DFT results

1. 1T-NiTe2 (P-3m1): revPBE+D3 (remark: D3 may have made this false) compressional wave velocity v_p 4.06 km/s, v_T 2.26 km/s, Debye temp. 265 K
2. fcc Ni: BLYP compressional wave velocity v_p 5.63 km/s, v_T 2.97 km/s, Debye temp. 435 K; vs lab value: longitudinal speed of sound 5700 m/s, or 5.7 km/s (293 K), transverse speed of sound 2990 m/s (polycrystal, unmagnetized), Debye temperature 440 K (calorimetric, low-temperature limit)
3. Heusler Pd₂HfAl: PBEsol compressional wave velocity v_p 4.29 km/s, v_T 1.38 km/s, Debye temp. 186 K; vs lab value: Debye temperature 177 K (cubic Heusler, calorimetric, heat capacity)
4. α-Ti₂O₃: LAK compressional wave velocity v_p 8.46 km/s, v_T 4.40 km/s, Debye temp. 666 K; vs lab value: longitudinal speed of sound 8.535 km/s (α-Al2O3 type, 296 K, Hill average of single-crystal constants, ultrasonic pulse), transverse speed of sound 4.529 km/s (α-Al2O3 type, 300 K, Hill average of single-crystal constants, ultrasonic pulse), Debye temperature 689.6 K (α-Al2O3 type (trigonal), single crystal, 300 K, from elastic constants, from Hill average moduli, ultrasonic pulse)